{"formula": "tetragonal PbSc3", "sg": "I4/mmm, No. 139", "case": "(100) slab, 4.3 Å film", "xc": "DFT-PBE", "remark": "doubtful: it includes the strain energy of another functional's geometry", "surface energy [J/m²]": 1.05}
{"formula": "monoclinic ordered In0.25Ga0.75N", "sg": "Pm, No. 6", "case": "V_{Ga}^{0} (site 3 of 3), 32-atom cell", "experimental value": "In0.25Ga0.75N (alloy, wurtzite, P63mc): band gap 2.71 eV (film, spectroscopic ellipsometry)", "xc": "HSE06@PBE", "calculated largest gap near E_F [eV]": 0.612, "calculated ε(lowest unoccupied) − ε(highest occupied) [eV]": 0.562, "net spin magnetic moment per cell [μB]": 3, "highest spin magnetic moment among all atomic sites [μB]": 0.229}
{"formula": "monoclinic GeN4Si2", "sg": "P21/m, No. 11", "xc": "PET-OMat-S+D3(BJ) (machine-learned potential)", "cell volume per atom [Å³ per atom]": 11.1}
{"formula": "orthorhombic ordered Ba0.5Sr0.5TiO3", "sg": "Amm2, No. 38", "case": "Ta_{Ti}, 1 in 6", "xc": "DFT-r2SCAN", "remark": "doubtful", "substitutional energy [eV]": 0.68}
{"formula": "orthorhombic Cl5INa6", "sg": "Cmmm, No. 65", "case": "V_{Na}^{0} (site 1 of 4), 24-atom cell", "xc": "DFT-HSE06", "calculated largest gap near E_F [eV]": 5.197, "calculated ε(lowest unoccupied) − ε(highest occupied) [eV]": 0.000, "net spin magnetic moment per cell [μB]": 1, "highest spin magnetic moment among all atomic sites [μB]": 0.246}
{"formula": "trigonal SSeW", "sg": "P-3m1, No. 164", "case": "sheet, 2 layers", "xc": "HSE06@PBE", "electron affinity (EA) [eV]": 3.10}
{"formula": "hexagonal AlInO3", "sg": "P63/mmc, No. 194", "case": "(10-10) slab, 5.6 Å film", "xc": "DFT-PBE", "ionization potential [eV]": 6.13}
{"formula": "PbMgSeTe", "sg": "R3m", "case": "(11-20) surface, 6.4 Å film", "xc": "DFT-r2SCAN", "ionization potential [eV]": 4.82}
{"formula": "Al2PAs", "sg": "P-4m2", "case": "neutral Al vacancy, 32-atom cell, from the pure elements", "xc": "DFT-PBEsol", "formation energy [eV]": 4.57}
{"formula": "Y2Ni2Ge", "sg": "Immm", "case": "(100) surface, 4.1 Å film", "xc": "DFT-r2SCAN", "surface energy [J/m²]": 1.37}
{"formula": "monoclinic ordered RuGe0.5Si0.5", "sg": "P21, No. 4", "case": "(001) slab, 4.8 Å film", "xc": "DFT (LDA)", "E_vac − E_F [eV]": 4.93}
{"formula": "hexagonal MgSr7", "sg": "P-6m2, No. 187", "xc": "PET-OMat-S (machine-learned potential)", "polycrystalline shear modulus in the Voigt-Reuss-Hill approximation [GPa]": 4.75, "E_Hill [GPa]": 12.59, "ω_max(Γ) of the simulation cell [cm^-1]": 108.2, "alloy formation energy referenced to the P63/mmc phases of strontium and magnesium [meV atom⁻¹]": 40.25, "Poisson's ratio (Voigt–Reuss–Hill average)": 0.326, "longitudinal acoustic velocity (polycrystalline average) [km s⁻¹]": 2.636}
{"formula": "rhombohedral ordered In0.8Ga0.2P", "sg": "R3m, No. 160", "case": "(11-20) slab, 4.1 Å film", "experimental value": "bulk In0.8Ga0.2P (alloy, F-43m): band gap 1.54 eV (single crystal, 300 K, direct, absorption)", "xc": "HSE06+D3(BJ)-ATM", "calculated band gap [eV]": 2.52}
{"formula": "orthorhombic BaO6PbTi2", "sg": "Pmm2, No. 25", "xc": "PBE+U", "remark": "doubtful: it relaxed to a cell whose proportions differ from the given one's by over 8%", "cell volume per atom [Å³ per atom]": 13.1}
{"formula": "MgInAlO4", "sg": "R3m", "case": "neutral Al interstitial, 28-atom cell", "xc": "DFT-PBE", "largest displacement magnitude among host-lattice atoms [Å]": 0.886}
{"formula": "alpha′-Ag3In", "sg": "Pm-3m", "experimental value": "volume 17.79 Å³/atom (diffraction)", "xc": "PET-OMat-S (machine-learned potential)", "cell volume per atom [Å³ per atom]": 19.0}
{"formula": "trigonal AlGa2P3", "sg": "P3m1, No. 156", "case": "(11-20) slab, 5.7 Å film", "xc": "HSE06@PBE", "calculated band gap [eV]": 1.07}
{"formula": "KSbSe2", "sg": "P2/c", "xc": "DFT-PBE", "directionally averaged hole effective mass (harmonic mean) [m_0]": 1.380}
{"formula": "cubic BaF2", "case": "K_{Ba}, 1 in 8", "xc": "PET-OMat-S (machine-learned potential)", "substitutional energy [eV]": 6.19}
{"formula": "epsilon-FeSi", "sg": "P213", "case": "(001) surface, 6.6 Å film", "xc": "PET-OMat-S+D3(BJ) (machine-learned potential)", "surface energy [J/m²]": 3.00}
{"formula": "trigonal ordered InTe0.5Se0.5", "sg": "P3m1, No. 156", "case": "sheet, 2 layers", "xc": "r2SCAN+D3(BJ)", "electron affinity (EA) [eV]": 4.20}
{"formula": "hexagonal S2Ti", "sg": "P63/mmc, No. 194", "xc": "rVV10", "remark": "doubtful", "D(E) averaged from about 0.2 eV below to about 0.2 eV above E_F [states/eV per atom]": 0.289}
{"formula": "Sc", "case": "(111) film, about 8 Å thick, with Ti for the outermost Sc", "xc": "DFT-PBE", "D(E) averaged from about 0.2 eV below to about 0.2 eV above E_F [states/eV per atom]": 2.005, "spin polarization P close to the Fermi level [%]": 15.11, "highest spin magnetic moment among all atomic sites [μB]": 1.356}
{"formula": "K3Ag6NbP2S12", "sg": "I222", "xc": "DFT-PBE", "CBM effective mass [m_0]": 0.47}